We ran r2SCAN+rVV10 on C16H12Cl2O3 in Cc and found that its volume is 10 Å³ per atom.
When Au4CuZn5 in P4/mmm is calculated with r2SCAN, the volume is 15 Å³ per atom.
When Bi2ClHoO4 in P4/mmm is calculated with r2SCAN, the volume is 17 Å³ per atom. When Bi2ClHoO4 (P4/mmm) is measured, the volume is 16.46 Å³/atom (diffraction).
We ran r2SCAN on GeTiV in I4/mmm and found that its volume is 15 Å³ per atom.